trigonal ordered Ta0.375Nb0.625N (space group P3m1, trigonal), (0001)-plane biaxial strain: -1.6% / MACE-MPA-0 (machine-learned potential) / volume: 11 Å³/atom
tetragonal LaCuOSe (space group P4/nmm, tetragonal), (001)-plane biaxial strain: -0.8% / MACE-MPA-0+D3(BJ) (machine-learned potential) / volume: 17 Å³/atom; vs experimental value: unstrained LaCuOSe (P4/nmm): volume 18.19 Å³/atom (diffraction)
Na2Li2OS (space group R-3m) / PBE / formation energy: -1.1 eV/atom
Cu2ZnSnSe4 (space group I-42m), +3% biaxial strain in the (001) plane / PBEsol+U / calculated band gap: 0.0 eV; vs experimental value: unstrained Cu2ZnSnSe4 (I-4): band gap 1.0 eV
tetragonal IrCuAl2 (space group P4/mmm, tetragonal) / PBEsol / lowest optical phonon at the zone centre (negative if imaginary): 63.08 cm⁻¹
cubic ordered Sn0.375Si0.625 (space group P-43m, cubic) / LDA / lowest optical phonon at the zone centre (negative if imaginary): 71.62 cm⁻¹
orthorhombic MgHgHF3 (space group Cmcm, orthorhombic) / PBEsol / formation energy: -1.8 eV/atom
ScAlN2 (space group P3m1), +3% biaxial strain in the (0001) plane, other dimensions held / r2SCAN / energy relative to the unstrained cell: 25.49 meV/atom / mean in-plane stress, positive in tension: 10.63 GPa
tetragonal GdRu4Ga8 (space group I4/mmm, tetragonal), (001)-plane biaxial strain: +3% / PBEsol / density of states within about 0.4 eV of the Fermi level: 0.765 states/eV per atom / spin polarisation near the Fermi level: 0.25 % / largest spin moment on one atom: 6.791 μB / energy relative to the unstrained cell: 15.57 meV/atom / mean in-plane stress, positive in tension: 4.575 GPa
hexagonal WMo2N3 (space group P-6m2, hexagonal) / PBE / density of states within about 0.4 eV of the Fermi level: 0.458 states/eV per atom
monoclinic ordered PbS0.75Te0.25 (space group Cm, monoclinic) / AM05 (remark: doubtful: it includes the strain energy of another functional's geometry) / formation energy: -0.3 eV/atom
cubic AlF3, (111)-plane biaxial strain: +0.75% / MACE-MPA-0 (machine-learned potential) / volume: 12 Å³/atom; vs experimental value: unstrained AlF3 (R-3c): volume 10.90 Å³/atom (diffraction)